Relaxed structures from a DFT study of Rh on Ge's site in GeSe2 (I-42d)

They can include metastable forms and reference structures, such as a clean host or a free molecule. Learned potentials proposed many of the starting structures, and made any amorphous part.

A periodic cell (Ge15RhSe32, charge -1), relaxed in HSE06:
48
Lattice="-11.5864 0 0 0 -11.5864 0 -5.7932 -5.7932 9.6418" pbc="T T T"
Ge -5.783 -11.581 0.032
Ge -5.796 -5.795 0.031
Ge -0.007 -5.794 0.002
Se -10.31 -10.297 1.031
Se -1.29 -1.284 1.022
Se -7.23 -7.251 1.225
Se -1.437 -7.224 1.219
Se -10.166 -4.367 1.219
Se -4.353 -4.356 1.227
Se -4.377 -10.143 1.278
Se -7.191 -1.449 1.259
Ge -11.588 -8.781 2.296
Ge -11.6 -2.799 2.285
Ge -5.757 -2.887 2.447
Ge -5.825 -8.708 2.453
Se -10.093 -13.026 3.515
Se -10.163 -7.339 3.549
Se -13.061 -10.141 3.559
Se -4.365 -7.285 3.646
Se -13.016 -4.238 3.553
Se -4.309 -13.076 3.676
Se -7.284 -10.1 3.684
Se -7.212 -4.301 3.65
Ge -14.44 -8.696 4.809
Ge -8.738 -2.886 4.79
Ge -8.715 -8.65 4.874
Ge -14.468 -2.935 4.883
Se -12.977 -7.226 5.92
Se -10.197 -4.37 5.893
Se -7.305 -13.05 6.026
Se -4.29 -10.133 6.027
Se -13.038 -13.059 6.079
Se -10.138 -10.117 6.073
Se -7.319 -7.15 6.073
Se -4.262 -4.434 6.102
Ge -14.478 -11.592 7.247
Ge -8.7 -11.583 7.241
Ge -14.408 -5.923 7.298
Ge -8.755 -5.652 7.272
Se -12.985 -15.972 8.419
Se -15.941 -13.017 8.434
Se -7.23 -10.158 8.42
Se -10.161 -7.184 8.421
Se -10.125 -13.007 8.478
Se -13.041 -10.166 8.47
Se -7.541 -15.804 8.638
Se -15.615 -7.337 8.688
Rh -5.8 -5.785 9.198

A periodic cell (Ge15RhSe32, charge -3), relaxed in HSE06:
48
Lattice="-11.5864 0 0 0 -11.5864 0 -5.7932 -5.7932 9.6418" pbc="T T T"
Ge -5.783 -5.696 0.077
Se -10.272 -10.226 0.85
Se -4.379 -10.012 1.077
Se -1.254 -1.253 1.09
Se -7.259 -7.184 1.2
Se -1.432 -7.247 1.152
Se -10.192 -4.447 1.299
Se -4.298 -4.335 1.303
Se -7.085 -1.418 1.264
Ge -11.618 -8.874 2.189
Ge -11.66 -2.808 2.328
Ge -5.869 -8.712 2.363
Ge -5.597 -2.738 2.524
Se -10.012 -13.041 3.44
Se -13.127 -10.196 3.457
Se -10.235 -7.422 3.495
Se -4.377 -7.313 3.546
Se -4.135 -12.944 3.648
Se -7.308 -10.125 3.607
Se -7.077 -4.206 3.676
Se -12.978 -4.131 3.701
Ge -2.863 -8.709 4.725
Ge -8.727 -8.669 4.819
Ge -8.698 -2.867 4.769
Ge -14.549 -14.518 5.203
Se -13.091 -7.128 5.794
Se -10.164 -4.4 5.809
Se -12.947 -12.759 5.951
Se -10.135 -10.138 6.038
Se -7.282 -7.163 5.968
Se -7.298 -13.038 6.061
Se -4.274 -10.036 6.064
Se -4.876 -4.903 6.964
Ge -14.384 -11.482 7.232
Ge -8.74 -5.697 7.199
Ge -8.683 -11.551 7.254
Ge -14.562 -6.157 7.42
Se -13.075 -16.087 8.326
Se -15.87 -12.973 8.345
Se -10.214 -7.221 8.278
Se -7.187 -10.143 8.422
Se -10.119 -12.932 8.52
Se -13.061 -10.045 8.588
Se -7.599 -15.922 8.655
Se -15.535 -7.555 8.979
Rh -5.699 -5.882 9.055
Ge -17.34 -11.609 9.624
Ge -11.55 -5.78 9.573

A periodic cell (Ge15RhSe32, charge -4, net moment 1 μB), relaxed in HSE06:
48
Lattice="-11.5864 0 0 0 -11.5864 0 -5.7932 -5.7932 9.6418" pbc="T T T"
Ge -5.801 -5.783 0.067
Se -10.313 -10.312 0.91
Se -1.331 -1.291 0.933
Se -4.422 -10.062 1.186
Se -7.274 -7.218 1.243
Se -1.415 -7.238 1.171
Se -10.23 -4.395 1.177
Se -7.09 -1.468 1.227
Se -4.316 -4.378 1.256
Ge -11.535 -8.846 2.202
Ge -11.688 -2.759 2.209
Ge -5.944 -8.779 2.458
Ge -5.619 -2.808 2.493
Se -10.029 -13.034 3.348
Se -13.125 -10.155 3.428
Se -10.223 -7.462 3.566
Se -4.429 -7.327 3.571
Se -7.128 -4.255 3.615
Se -12.947 -4.124 3.626
Se -4.187 -13.033 3.691
Se -7.366 -10.133 3.682
Ge -2.847 -8.682 4.706
Ge -8.751 -2.896 4.687
Ge -8.661 -8.573 5.112
Ge -14.487 -14.564 5.173
Se -10.111 -4.511 5.729
Se -13.07 -7.084 5.763
Se -12.947 -12.784 5.949
Se -10.226 -10.31 5.92
Se -7.375 -13.098 6.017
Se -4.249 -10.062 6.017
Se -6.819 -6.87 6.738
Se -4.76 -4.733 6.827
Ge -8.797 -11.618 7.201
Ge -14.399 -11.505 7.223
Ge -8.65 -5.528 7.318
Ge -14.51 -6.071 7.386
Se -13.008 -16.05 8.343
Se -15.898 -12.986 8.327
Se -7.269 -10.198 8.342
Se -10.131 -7.146 8.285
Se -10.123 -13.034 8.561
Se -13.058 -10.097 8.581
Se -7.617 -15.71 8.785
Se -15.555 -7.489 8.843
Rh -5.811 -5.826 8.855
Ge -5.808 -11.61 9.576
Ge -11.535 -5.795 9.598

A periodic cell (Ge15RhSe32, charge -5), relaxed in HSE06:
48
Lattice="-11.5864 0 0 0 -11.5864 0 -5.7932 -5.7932 9.6418" pbc="T T T"
Ge -5.799 -5.771 0.056
Se -1.345 -1.331 0.943
Se -10.329 -10.316 0.968
Se -1.441 -7.256 1.117
Se -4.375 -10.062 1.177
Se -7.264 -7.224 1.217
Se -10.224 -4.392 1.152
Se -7.096 -1.47 1.244
Se -4.305 -4.381 1.251
Ge -11.561 -8.837 2.198
Ge -11.686 -2.773 2.202
Ge -5.931 -8.802 2.424
Ge -5.609 -2.803 2.49
Se -10.013 -13.072 3.369
Se -7.424 -10.153 3.549
Se -13.17 -10.118 3.451
Se -10.299 -7.417 3.534
Se -4.5 -7.317 3.607
Se -7.085 -4.27 3.635
Se -12.907 -4.147 3.627
Se -4.157 -13.024 3.653
Ge -2.88 -8.637 4.728
Ge -8.738 -2.942 4.702
Ge -8.604 -8.488 4.984
Ge -14.502 -14.602 5.141
Se -10.063 -4.597 5.722
Se -13.115 -7.022 5.769
Se -12.973 -12.785 5.92
Se -10.166 -10.239 5.875
Se -7.371 -13.112 6.017
Se -4.263 -10.042 6.04
Se -6.824 -7.051 6.951
Se -4.733 -4.592 7.013
Ge -8.786 -11.587 7.158
Ge -14.404 -11.504 7.212
Ge -8.619 -5.651 7.332
Ge -14.524 -5.98 7.425
Se -15.899 -12.979 8.326
Se -7.25 -10.192 8.317
Se -10.192 -7.19 8.305
Se -12.956 -16.014 8.375
Se -10.136 -13.001 8.51
Se -13.055 -10.088 8.565
Se -7.638 -15.759 8.767
Se -15.518 -7.458 8.861
Rh -5.807 -5.836 8.859
Ge -5.818 -11.613 9.57
Ge -11.526 -5.795 9.612

A periodic cell (Ge15RhSe32, charge -2, net moment 1 μB), relaxed in HSE06:
48
Lattice="-11.5864 0 0 0 -11.5864 0 -5.7932 -5.7932 9.6418" pbc="T T T"
Ge -5.784 -5.732 0.049
Se -10.239 -10.212 0.908
Se -1.217 -1.196 0.96
Se -4.356 -10.036 1.147
Se -1.465 -7.27 1.157
Se -7.246 -7.212 1.188
Se -10.253 -4.436 1.325
Se -4.326 -4.344 1.278
Se -7.101 -1.409 1.273
Ge -11.618 -8.85 2.211
Ge -11.679 -2.748 2.299
Ge -5.843 -8.695 2.39
Ge -5.67 -2.808 2.507
Se -10.045 -13.022 3.457
Se -13.102 -10.204 3.479
Se -10.215 -7.402 3.488
Se -7.291 -10.118 3.609
Se -4.354 -7.295 3.579
Se -13.031 -4.131 3.648
Se -4.244 -13.004 3.702
Se -7.13 -4.251 3.684
Ge -2.849 -8.719 4.732
Ge -8.735 -8.68 4.804
Ge -8.729 -2.873 4.771
Ge -14.61 -14.563 5.123
Se -12.999 -7.185 5.782
Se -10.171 -4.389 5.857
Se -7.312 -13.032 6.027
Se -13.051 -12.923 6.031
Se -10.134 -10.131 6.041
Se -7.312 -7.177 5.961
Se -4.278 -10.04 6.063
Se -4.7 -4.903 6.833
Ge -8.691 -11.559 7.242
Ge -8.727 -5.699 7.222
Ge -14.438 -11.506 7.257
Ge -14.409 -6.173 7.403
Se -10.175 -7.232 8.33
Se -13.016 -16.084 8.365
Se -15.905 -12.966 8.402
Se -7.217 -10.133 8.421
Se -10.13 -12.958 8.483
Se -13.045 -10.079 8.539
Se -7.531 -15.874 8.598
Se -15.507 -7.535 8.909
Rh -5.594 -5.791 9.001
Ge -5.812 -11.601 9.641
Ge -11.507 -5.792 9.62

A periodic cell (Ge15RhSe32, charge +3), relaxed in HSE06:
48
Lattice="-11.5864 0 0 0 -11.5864 0 -5.7932 -5.7932 9.6418" pbc="T T T"
Ge -5.782 -11.569 0.073
Ge -11.596 -5.795 0.114
Ge -5.788 -5.787 0.178
Se -0.961 -0.727 0.738
Se -10.681 -10.903 0.753
Se -4.318 -10.178 1.27
Se -7.181 -7.301 1.348
Se -1.39 -7.333 1.291
Se -10.248 -4.286 1.33
Se -7.251 -1.38 1.262
Se -4.394 -4.286 1.352
Ge -11.561 -8.905 2.312
Ge -11.657 -2.668 2.302
Ge -5.686 -8.711 2.507
Ge -5.883 -2.848 2.494
Se -9.935 -7.57 3.414
Se -13.249 -4.03 3.45
Se -10.213 -12.862 3.569
Se -12.933 -10.303 3.635
Se -4.144 -7.294 3.601
Se -7.391 -4.279 3.604
Se -4.578 -12.999 3.875
Se -6.965 -10.148 3.898
Ge -8.911 -2.878 4.737
Ge -14.251 -8.697 4.788
Ge -3.101 -14.421 4.989
Ge -8.504 -8.752 4.968
Se -10.472 -4.343 5.723
Se -12.689 -7.218 5.765
Se -7.283 -6.791 6.037
Se -10.029 -10.112 6.136
Se -4.348 -4.83 6.074
Se -7.426 -13.288 6.216
Se -13.153 -13.105 6.184
Se -4.17 -9.908 6.22
Ge -14.176 -6.057 7.139
Ge -8.985 -5.508 7.108
Ge -8.719 -11.621 7.393
Ge -14.445 -11.548 7.411
Rh -5.779 -5.778 8.15
Se -7.511 -15.616 8.249
Se -15.64 -7.538 8.267
Se -13.135 -16.042 8.517
Se -15.934 -12.989 8.542
Se -7.214 -10.181 8.509
Se -10.028 -7.096 8.495
Se -10.155 -13.018 8.601
Se -12.992 -10.147 8.593

A periodic cell (Ge15RhSe32, charge -1, net moment 2 μB), relaxed in HSE06:
48
Lattice="-11.5864 0 0 0 -11.5864 0 -5.7932 -5.7932 9.6418" pbc="T T T"
Ge -5.79 -11.583 0.036
Ge -5.797 -5.79 0.012
Se -10.116 -9.99 0.969
Se -1.486 -1.556 1.016
Se -7.214 -7.253 1.211
Se -1.423 -7.211 1.212
Se -10.19 -4.366 1.204
Se -4.372 -4.342 1.213
Se -4.363 -10.157 1.263
Se -7.215 -1.437 1.254
Ge -11.511 -8.692 2.31
Ge -11.692 -2.905 2.322
Ge -5.79 -8.688 2.436
Ge -5.791 -2.897 2.436
Se -10.183 -13.075 3.505
Se -12.987 -10.111 3.525
Se -4.311 -7.27 3.607
Se -10.165 -7.248 3.633
Se -7.254 -4.312 3.624
Se -4.325 -13.1 3.662
Se -7.245 -10.067 3.681
Se -13.028 -4.35 3.655
Ge -14.4 -8.691 4.774
Ge -8.763 -2.889 4.774
Ge -8.701 -8.626 4.86
Ge -14.487 -2.961 4.873
Se -13.054 -13.059 6.04
Se -7.318 -13.049 5.983
Se -10.128 -10.123 6.02
Se -4.267 -10.12 5.973
Se -12.996 -7.228 5.973
Se -10.156 -4.351 5.983
Se -7.291 -7.194 6.1
Se -4.296 -4.401 6.121
Ge -14.479 -11.585 7.21
Ge -8.703 -11.582 7.206
Ge -14.449 -5.892 7.304
Ge -8.704 -5.694 7.3
Se -12.996 -15.973 8.428
Se -15.942 -13.004 8.393
Se -13.044 -10.169 8.448
Se -7.232 -10.165 8.383
Se -10.162 -7.188 8.428
Se -10.129 -12.997 8.451
Se -7.363 -15.895 8.614
Se -15.774 -7.275 8.627
Ge -5.803 -11.587 9.614
Rh -5.789 -5.8 9.61

A periodic cell (Ge15RhSe32, charge +1, net moment 2 μB), relaxed in HSE06:
48
Lattice="-11.5864 0 0 0 -11.5864 0 -5.7932 -5.7932 9.6418" pbc="T T T"
Ge -5.797 -11.577 0.026
Ge -5.803 -5.797 0.006
Se -10.235 -10.247 1.117
Se -1.356 -1.337 1.098
Se -4.347 -10.173 1.248
Se -7.218 -7.264 1.206
Se -1.432 -7.268 1.177
Se -10.156 -4.325 1.18
Se -4.379 -4.342 1.204
Se -7.239 -1.42 1.23
Ge -11.595 -8.705 2.391
Ge -5.776 -8.685 2.42
Ge -11.587 -2.877 2.373
Ge -5.806 -2.895 2.409
Se -4.329 -13.058 3.595
Se -10.145 -13.033 3.583
Se -12.997 -10.135 3.636
Se -7.225 -10.1 3.644
Se -10.114 -7.289 3.56
Se -4.317 -7.265 3.612
Se -13.065 -4.294 3.552
Se -7.246 -4.309 3.631
Ge -14.459 -8.693 4.822
Ge -8.676 -8.673 4.84
Ge -8.727 -2.894 4.81
Ge -2.921 -2.91 4.827
Se -13.064 -13.066 6.032
Se -10.108 -10.134 6.025
Se -4.313 -10.119 6.038
Se -12.991 -7.244 5.985
Se -10.196 -4.354 5.954
Se -4.309 -4.406 6.043
Se -7.286 -13.107 6.082
Se -7.285 -7.175 6.05
Ge -14.483 -11.598 7.226
Ge -8.691 -11.584 7.24
Ge -14.402 -5.815 7.226
Ge -8.776 -5.75 7.217
Se -15.943 -13.015 8.432
Se -10.132 -13.004 8.449
Se -13.037 -10.174 8.43
Se -7.222 -10.155 8.424
Se -13.027 -15.935 8.46
Se -10.129 -7.21 8.477
Se -7.415 -15.901 8.585
Se -15.745 -7.227 8.609
Rh -5.797 -5.777 9.458
Ge -5.792 -11.586 9.637

A periodic cell (Ge15RhSe32, charge +1), relaxed in HSE06 with forces of up to 0.10 eV/Å left:
48
Lattice="-11.5864 0 0 0 -11.5864 0 -5.7932 -5.7932 9.6418" pbc="T T T"
Ge -5.796 -11.58 0.004
Ge -5.799 -5.797 0.013
Se -10.211 -10.162 1.135
Se -1.394 -1.426 1.144
Se -4.358 -10.163 1.219
Se -7.219 -7.261 1.21
Se -1.429 -7.254 1.179
Se -10.17 -4.336 1.177
Se -4.378 -4.335 1.207
Se -7.234 -1.432 1.194
Ge -11.61 -8.68 2.42
Ge -5.774 -8.687 2.411
Ge -11.572 -2.905 2.413
Ge -5.813 -2.888 2.398
Se -4.32 -13.053 3.569
Se -10.14 -13.045 3.614
Se -13.012 -10.135 3.634
Se -7.23 -10.107 3.619
Se -10.125 -7.273 3.583
Se -4.323 -7.27 3.62
Se -13.056 -4.317 3.578
Se -7.241 -4.305 3.63
Ge -8.694 -14.471 4.831
Ge -14.469 -8.698 4.828
Ge -8.687 -8.694 4.818
Ge -2.906 -2.891 4.805
Se -13.07 -13.043 6.024
Se -10.112 -10.144 6.018
Se -13.033 -7.259 6.04
Se -7.274 -7.219 6.008
Se -4.326 -4.358 6
Se -10.141 -4.315 6.041
Se -7.257 -13.073 6.079
Se -4.322 -10.115 6.054
Ge -14.489 -11.597 7.24
Ge -8.687 -11.579 7.24
Ge -14.447 -5.768 7.199
Ge -8.723 -5.795 7.205
Se -15.946 -13.034 8.43
Se -10.134 -12.997 8.444
Se -13.033 -10.178 8.435
Se -7.235 -10.141 8.432
Se -7.242 -15.982 8.501
Se -13.054 -15.935 8.463
Se -15.916 -7.181 8.466
Se -10.099 -7.218 8.478
Ge -5.797 -11.586 9.62
Rh -5.791 -5.805 9.61

A periodic cell (Ge15RhSe32, charge -3, net moment 2 μB), relaxed in HSE06:
48
Lattice="-11.5864 0 0 0 -11.5864 0 -5.7932 -5.7932 9.6418" pbc="T T T"
Ge -5.79 -5.719 0.054
Se -1.284 -1.342 0.903
Se -10.161 -10.15 1.053
Se -4.381 -10.024 1.121
Se -1.403 -7.263 1.151
Se -7.251 -7.21 1.183
Se -10.217 -4.458 1.3
Se -4.331 -4.341 1.292
Se -7.102 -1.414 1.265
Ge -11.516 -8.768 2.271
Ge -11.69 -2.8 2.274
Ge -5.859 -8.697 2.392
Ge -5.637 -2.761 2.522
Se -10.052 -13.026 3.405
Se -13.056 -10.151 3.46
Se -4.167 -12.969 3.65
Se -7.293 -10.102 3.645
Se -10.228 -7.279 3.63
Se -4.361 -7.289 3.559
Se -7.111 -4.23 3.677
Se -13.007 -4.14 3.664
Ge -2.844 -8.708 4.712
Ge -8.744 -2.87 4.737
Ge -8.735 -8.64 4.827
Ge -14.592 -14.564 5.165
Se -13.064 -7.145 5.798
Se -10.175 -4.386 5.832
Se -7.336 -13.035 6.014
Se -12.993 -12.833 5.954
Se -10.134 -10.13 6.035
Se -4.258 -10.051 6.033
Se -7.3 -7.195 6.026
Se -4.861 -4.99 6.914
Ge -8.693 -11.554 7.244
Ge -14.401 -11.508 7.225
Ge -8.74 -5.687 7.217
Ge -14.508 -6.181 7.437
Se -13.056 -16.076 8.327
Se -15.893 -12.985 8.339
Se -10.216 -7.213 8.3
Se -7.195 -10.137 8.397
Se -10.12 -12.953 8.504
Se -7.587 -15.903 8.644
Se -13.062 -10.067 8.557
Se -15.53 -7.573 8.951
Rh -5.627 -5.797 9.064
Ge -5.773 -11.606 9.605
Ge -11.55 -5.774 9.593

A periodic cell (Ge15RhSe32, charge -3), relaxed in HSE06 with forces of up to 0.18 eV/Å left:
48
Lattice="-11.5864 0 0 0 -11.5864 0 -5.7932 -5.7932 9.6418" pbc="T T T"
Ge -5.785 -5.712 0.053
Se -10.278 -10.229 0.891
Se -4.383 -10.02 1.129
Se -1.425 -7.26 1.131
Se -1.253 -1.258 1.084
Se -7.251 -7.192 1.194
Se -10.189 -4.449 1.268
Se -4.322 -4.341 1.286
Se -7.086 -1.428 1.268
Ge -11.598 -8.845 2.211
Ge -11.67 -2.826 2.314
Ge -5.858 -8.687 2.393
Ge -5.614 -2.757 2.532
Se -10.03 -13.045 3.426
Se -13.107 -10.176 3.47
Se -10.221 -7.393 3.521
Se -4.145 -12.966 3.647
Se -7.29 -10.103 3.636
Se -4.365 -7.279 3.566
Se -12.979 -4.168 3.676
Se -7.087 -4.234 3.682
Ge -2.849 -8.689 4.729
Ge -8.716 -2.88 4.748
Ge -8.729 -8.659 4.834
Ge -14.551 -14.554 5.171
Se -13.074 -7.122 5.811
Se -10.172 -4.388 5.829
Se -12.959 -12.788 5.927
Se -7.324 -13.037 6.031
Se -10.147 -10.129 6.037
Se -7.291 -7.159 5.99
Se -4.26 -10.031 6.052
Se -4.862 -4.884 6.963
Ge -8.696 -11.552 7.24
Ge -14.386 -11.503 7.209
Ge -8.747 -5.685 7.216
Ge -14.547 -6.135 7.425
Se -13.059 -16.075 8.348
Se -15.878 -12.984 8.323
Se -10.197 -7.212 8.319
Se -7.195 -10.152 8.412
Se -10.122 -12.948 8.498
Se -7.596 -15.895 8.646
Se -13.059 -10.065 8.559
Se -15.531 -7.542 8.97
Rh -5.697 -5.867 9.05
Ge -17.339 -11.617 9.603
Ge -11.547 -5.774 9.603

A periodic cell (Ge15RhSe32, net moment 3 μB), relaxed in HSE06:
48
Lattice="-11.5864 0 0 0 -11.5864 0 -5.7932 -5.7932 9.6418" pbc="T T T"
Ge -5.791 -11.58 0.043
Ge -5.799 -5.795 0.014
Se -10.141 -10.033 1.012
Se -1.455 -1.539 1.019
Se -7.214 -7.26 1.214
Se -1.435 -7.227 1.172
Se -10.168 -4.36 1.171
Se -4.379 -4.343 1.216
Se -7.227 -1.43 1.248
Se -4.356 -10.165 1.27
Ge -11.547 -8.662 2.337
Ge -11.651 -2.934 2.335
Ge -5.78 -8.681 2.439
Ge -5.801 -2.897 2.43
Se -10.188 -13.078 3.526
Se -4.315 -13.091 3.634
Se -12.98 -10.104 3.559
Se -4.31 -7.262 3.621
Se -10.157 -7.237 3.618
Se -13.037 -4.358 3.626
Se -7.253 -4.313 3.634
Se -7.241 -10.072 3.67
Ge -14.417 -8.688 4.797
Ge -8.704 -8.637 4.847
Ge -14.482 -2.95 4.849
Ge -8.757 -2.893 4.788
Se -13.046 -13.064 6.026
Se -7.316 -13.06 6.007
Se -10.134 -10.122 6.013
Se -4.276 -10.126 5.995
Se -12.996 -7.238 6.005
Se -10.168 -4.349 5.995
Se -7.296 -7.19 6.08
Se -4.297 -4.401 6.087
Ge -14.47 -11.599 7.209
Ge -8.708 -11.572 7.21
Ge -14.424 -5.842 7.284
Ge -8.734 -5.729 7.28
Se -15.953 -13.015 8.383
Se -10.127 -12.995 8.45
Se -13.045 -10.177 8.447
Se -7.222 -10.152 8.377
Se -13.003 -15.947 8.455
Se -10.145 -7.205 8.466
Se -7.34 -15.92 8.595
Se -15.8 -7.233 8.611
Ge -5.799 -11.586 9.599
Rh -5.791 -5.795 9.617

A periodic cell (Ge15RhSe32, net moment 1 μB), relaxed in HSE06 with forces of up to 0.11 eV/Å left:
48
Lattice="-11.5864 0 0 0 -11.5864 0 -5.7932 -5.7932 9.6418" pbc="T T T"
Ge -5.796 -5.795 -0.001
Ge -5.792 -11.581 0.06
Se -10.24 -10.214 1.095
Se -1.356 -1.371 1.095
Se -7.21 -7.253 1.206
Se -1.429 -7.25 1.178
Se -10.171 -4.338 1.181
Se -4.381 -4.344 1.209
Se -4.352 -10.16 1.277
Se -7.228 -1.436 1.259
Ge -11.587 -8.72 2.361
Ge -5.789 -8.685 2.437
Ge -11.599 -2.863 2.359
Ge -5.796 -2.9 2.435
Se -4.326 -13.076 3.637
Se -10.123 -13.045 3.562
Se -13.031 -10.127 3.59
Se -10.132 -7.28 3.553
Se -4.334 -7.26 3.63
Se -13.042 -4.312 3.559
Se -7.234 -4.325 3.643
Se -7.24 -10.087 3.666
Ge -14.443 -8.68 4.811
Ge -8.698 -8.649 4.841
Ge -14.482 -2.937 4.836
Ge -8.729 -2.903 4.802
Se -13.057 -13.065 6.032
Se -7.305 -13.062 6.032
Se -10.124 -10.12 6.021
Se -4.288 -10.122 6.017
Se -12.992 -7.238 5.984
Se -10.186 -4.352 5.964
Se -7.3 -7.178 6.067
Se -4.29 -4.403 6.074
Ge -14.475 -11.597 7.222
Ge -8.705 -11.576 7.222
Ge -14.413 -5.847 7.267
Ge -8.759 -5.722 7.253
Se -15.944 -13.013 8.412
Se -10.131 -13.006 8.443
Se -13.04 -10.169 8.438
Se -7.234 -10.158 8.409
Se -12.998 -15.962 8.456
Se -10.15 -7.191 8.469
Se -7.411 -15.882 8.576
Se -15.739 -7.273 8.597
Rh -5.796 -5.791 9.422
Ge -5.798 -11.585 9.62

A periodic cell (Ge15RhSe32, charge +2, net moment 1 μB), relaxed in DD-RSH-CAM with forces of up to 0.12 eV/Å left:
48
Lattice="-11.5864 0 0 0 -11.5864 0 -5.7932 -5.7932 9.6418" pbc="T T T"
Ge -11.58 -5.79 0.005
Se -10.22 -10.212 1.189
Se -4.37 -10.155 1.196
Se -7.216 -7.254 1.2
Se -1.434 -7.295 1.157
Se -10.149 -4.306 1.169
Se -4.383 -4.343 1.201
Se -7.238 -1.433 1.175
Se -1.385 -1.414 1.172
Ge -5.786 -8.684 2.4
Ge -5.799 -2.873 2.379
Ge -11.625 -8.665 2.465
Ge -11.554 -2.925 2.45
Se -4.298 -13.031 3.54
Se -10.151 -13.032 3.64
Se -7.252 -10.113 3.593
Se -10.124 -7.263 3.594
Se -4.323 -7.28 3.606
Se -13.071 -4.326 3.573
Se -7.225 -4.282 3.622
Se -12.994 -10.147 3.674
Ge -8.679 -14.462 4.829
Ge -8.678 -8.691 4.819
Ge -2.903 -8.709 4.828
Ge -2.916 -2.883 4.797
Se -13.08 -13.051 6.026
Se -10.085 -10.147 6.021
Se -13.051 -7.272 6.049
Se -7.253 -7.199 5.99
Se -4.353 -4.363 5.967
Se -10.13 -4.308 6.042
Se -7.248 -13.095 6.11
Se -4.332 -10.123 6.061
Ge -14.486 -11.596 7.245
Ge -14.453 -5.751 7.162
Ge -8.731 -5.808 7.189
Ge -8.675 -11.577 7.258
Se -10.124 -12.998 8.448
Se -13.036 -10.169 8.428
Se -7.214 -10.142 8.448
Se -15.98 -7.168 8.409
Se -7.199 -15.994 8.496
Se -13.084 -15.937 8.465
Se -15.941 -13.019 8.452
Se -10.097 -7.22 8.477
Ge -11.595 -11.586 9.64
Ge -11.596 -5.787 9.63
Rh -5.787 -5.813 9.631

A periodic cell (Ge15RhSe32, charge -1), relaxed in DD-RSH-CAM:
48
Lattice="-11.5864 0 0 0 -11.5864 0 -5.7932 -5.7932 9.6418" pbc="T T T"
Ge -5.781 -11.583 0.029
Ge -5.796 -5.796 0.026
Se -10.32 -10.304 1.031
Se -1.284 -1.278 1.019
Se -7.22 -7.252 1.224
Se -1.426 -7.227 1.218
Se -10.178 -4.365 1.218
Se -4.365 -4.354 1.229
Se -4.391 -10.143 1.284
Se -7.181 -1.447 1.262
Ge -11.595 -8.796 2.293
Ge -11.592 -2.782 2.28
Ge -5.824 -8.704 2.462
Ge -5.758 -2.887 2.453
Se -10.088 -13.023 3.521
Se -10.167 -7.353 3.535
Se -13.01 -4.222 3.538
Se -13.065 -10.147 3.562
Se -4.365 -7.28 3.649
Se -7.211 -4.304 3.65
Se -4.312 -13.082 3.685
Se -7.28 -10.098 3.688
Ge -14.442 -8.695 4.802
Ge -8.735 -2.888 4.785
Ge -8.717 -8.651 4.867
Ge -14.462 -2.935 4.88
Se -12.991 -7.227 5.923
Se -10.187 -4.37 5.893
Se -7.318 -13.046 6.024
Se -4.278 -10.135 6.024
Se -13.044 -13.059 6.081
Se -10.129 -10.116 6.073
Se -7.334 -7.146 6.072
Se -4.253 -4.438 6.096
Ge -8.701 -11.582 7.248
Ge -14.477 -11.592 7.251
Ge -14.403 -5.916 7.306
Ge -8.762 -5.654 7.282
Se -12.979 -15.97 8.424
Se -15.938 -13.015 8.435
Se -7.231 -10.157 8.422
Se -10.165 -7.19 8.42
Se -10.126 -13.008 8.477
Se -13.04 -10.166 8.471
Se -7.553 -15.811 8.647
Se -15.6 -7.329 8.692
Rh -5.798 -5.787 9.187
Ge -5.801 -11.588 9.639

A periodic cell (Ge15RhSe32, charge -3), relaxed in DD-RSH-CAM:
48
Lattice="-11.5864 0 0 0 -11.5864 0 -5.7932 -5.7932 9.6418" pbc="T T T"
Ge -5.785 -5.694 0.069
Se -10.284 -10.236 0.854
Se -4.388 -10.013 1.084
Se -1.421 -7.249 1.146
Se -1.247 -1.261 1.095
Se -7.245 -7.184 1.201
Se -10.202 -4.448 1.296
Se -4.311 -4.335 1.302
Se -7.077 -1.418 1.264
Ge -11.622 -8.881 2.184
Ge -11.652 -2.805 2.333
Ge -5.868 -8.711 2.37
Ge -5.598 -2.738 2.527
Se -10.008 -13.036 3.442
Se -13.128 -10.194 3.458
Se -10.239 -7.432 3.489
Se -4.379 -7.309 3.545
Se -4.136 -12.946 3.645
Se -7.304 -10.124 3.609
Se -7.073 -4.207 3.678
Se -12.969 -4.132 3.698
Ge -2.864 -8.704 4.718
Ge -8.729 -8.672 4.812
Ge -8.698 -2.87 4.76
Ge -14.54 -14.517 5.193
Se -13.109 -7.126 5.806
Se -10.155 -4.4 5.806
Se -12.953 -12.753 5.956
Se -10.125 -10.139 6.038
Se -7.296 -7.162 5.964
Se -7.312 -13.039 6.058
Se -4.258 -10.039 6.058
Se -4.876 -4.899 6.97
Ge -14.383 -11.481 7.242
Ge -8.744 -5.698 7.2
Ge -8.682 -11.551 7.26
Ge -14.569 -6.148 7.431
Se -13.068 -16.089 8.326
Se -15.869 -12.975 8.342
Se -10.211 -7.219 8.285
Se -7.186 -10.143 8.423
Se -10.12 -12.93 8.519
Se -13.059 -10.039 8.587
Se -7.602 -15.927 8.651
Se -15.529 -7.544 8.989
Rh -5.709 -5.885 9.05
Ge -17.337 -11.61 9.615
Ge -11.549 -5.78 9.574
